Nb₂LiO₅ (space group Cmmm), +2.25% strain along [010], no Poisson relaxation by r2SCAN => density of states within about 0.2 eV of the Fermi level 0.228 states/eV per atom, energy relative to the unstrained cell 5.536 meV/atom, uniaxial stress, positive in tension 6.196 GPa
alpha′-FeCo, (001)-plane biaxial strain: +2% by r2SCAN+rVV10 => density of states within about 0.2 eV of the Fermi level 0.324 states/eV per atom, mean Fermi velocity 6.897 10⁵ m/s, spin polarisation near the Fermi level -17.43 %, largest spin moment on one atom 3.061 μB [experimental value: unstrained FeCo (Pm-3m): ordered moment 2.9 μB (for Fe)]
W2C (space group Pbcn) by PBE => density of states within about 0.4 eV of the Fermi level 0.472 states/eV per atom
VHf₃O₈ (space group Immm) by PBEsol (remark: doubtful) => density of states within about 0.4 eV of the Fermi level 0.284 states/eV per atom, spin polarisation near the Fermi level 99.52 %
B2 TiRu (space group Pm-3m) by LDA => density of states within about 0.2 eV of the Fermi level 0.271 states/eV per atom, mean Fermi velocity 6.805 10⁵ m/s
AlB₃N₂Sb₂ (space group P3m1) by SevenNet-0 (machine-learned potential) (remark: without LO-TO splitting) => highest zone-center phonon 1130 cm-1
Sn₂S₃Se (space group P3m1) by LDA => volume 21.8 Å³/atom
CoN₂ (space group P3̄m1) by rev-vdW-DF2 => theoretical band gap 0.00 eV
PbSrCl₄ (space group R3̄m), +4.5% strain along [112̄0], no Poisson relaxation by HSE06@PBE => theoretical band gap 5.24 eV
Mo₄SSe₇ (space group P3m1) by LDA => hole mass (harmonic mean over directions) 1.007 m_e
SnPbGe2 (space group Cm) by PBEsol => volume 29.8 Å³/atom
Cd3In2GeO8 (space group Cm), +2.25% biaxial strain in the (001) plane, other dimensions held by PBE => mean in-plane stress, positive in tension 5.582 GPa
Cd2PCl (space group R-3m) by r2SCAN => formation energy -0.50 eV/atom
InSc₅N₆ (space group C2/m) by PBE (remark: doubtful: it includes the strain energy of another functional's geometry) => formation energy -1.54 eV/atom
Ir₂NbTa (space group P4/mmm), (001)-plane biaxial strain: -0.8% by PBE => density of states within about 0.2 eV of the Fermi level 0.783 states/eV per atom
Al2InN3 (space group Cmc21), +3% biaxial strain in the (001) plane by MACE-MPA-0 (machine-learned potential) (remark: without LO-TO splitting) => highest zone-center phonon 671 cm-1
B2 ScCd (space group Pm-3m) by r2SCAN => volume 21.8 Å³/atom
HgPbSe₂ (space group P6̄m2) by r2SCAN (remark: doubtful: it includes the strain energy of another functional's geometry) => formation energy -0.24 eV/atom
AlGaIn₂Sb₄ (space group R3m) by PBEsol => lowest optical phonon at the zone centre (negative if imaginary) 27.49 cm⁻¹
PbRb₂Cl₆ (space group Fm3̄m) by BLYP => volume 34.7 Å³/atom [experimental value: volume 29.63 Å³/atom (diffraction)]
AlGa₅P₆ (space group C222), (001)-plane biaxial strain: +1.2% by r2SCAN => static dielectric constant 11.2
Bi₂Na₂S₃Se (space group Imm2), uniaxial [001] strain of -0.8% by PBE => energy relative to the unstrained cell 0.340 meV/atom, uniaxial stress, positive in tension -0.465 GPa
ZrC (space group Fm3̄m), fixed ZrN cell by PBEsol => Poisson's ratio (Hill average) 0.237, longitudinal speed of sound in a polycrystal 9.005 km/s, transverse speed of sound in a polycrystal 5.284 km/s, elastic Debye temperature 767.5 K [experimental value: unstrained ZrC (Fm-3m): longitudinal speed of sound 8.24 km/s (298 K), Debye temperature 649 K (calorimetric, per gram-atom of alloy, low-temperature heat capacity); unstrained ZrC (cubic, Fm-3m): Poisson's ratio 0.196 (polycrystal, 293 K)]
In₂Pb₃O₅F₂ (space group I4/mmm) by SevenNet-l3i5 (machine-learned potential) => volume 16.5 Å³/atom
WSe₂, two-dimensional structure, fixed WS₂ cell by HSE06@PBE => theoretical smallest direct gap 2.706 eV
WNbSSe₃ (space group P3m1) by LDA => density of states within about 0.2 eV of the Fermi level 0.458 states/eV per atom
ZnGaInO₄ (space group R3m), under biaxial strain of +1.5% in the (0001) plane, other dimensions fixed by RPBE (remark: doubtful: it includes the strain energy of another functional's geometry) => energy relative to the unstrained cell -3.199 meV/atom
CoCdO₃ (space group P4/mmm), initial space group P4/mmm by LDA+U => density of states within about 0.4 eV of the Fermi level 0.459 states/eV per atom, spin polarisation near the Fermi level -53.28 %, largest spin moment on one atom 1.911 μB
BiCdK (space group P4/nmm) by r2SCAN => elastic constant C44 8.45 GPa, Poisson's ratio (Hill average) 0.280, longitudinal speed of sound in a polycrystal 2.516 km/s, transverse speed of sound in a polycrystal 1.391 km/s, elastic Debye temperature 142.4 K
wurtzite GaSb by PBEsol => elastic constant C44 24.43 GPa, Poisson's ratio (Hill average) 0.251, Vickers hardness (empirical estimate) 4.592 GPa, longitudinal speed of sound in a polycrystal 4.048 km/s, transverse speed of sound in a polycrystal 2.336 km/s, elastic Debye temperature 252.7 K [experimental value: GaSb (F-43m): Poisson's ratio 0.248 (isotropic average of measured elastic constants), Knoop hardness 450 kgf/mm², or 4.41 GPa (300 K), longitudinal speed of sound 4.26 km/s (298 K), transverse speed of sound 2.52 km/s, Debye temperature 265 K]
AlSc₃GaN₅ (space group Cm) by PET-OMAD-S (machine-learned potential) => formation energy -1.51 eV/atom
In4GaP5 (space group Cm), -1.5% biaxial strain in the (010) plane by PET-OMat-S+D3(BJ) (machine-learned potential) => volume 23.9 Å³/atom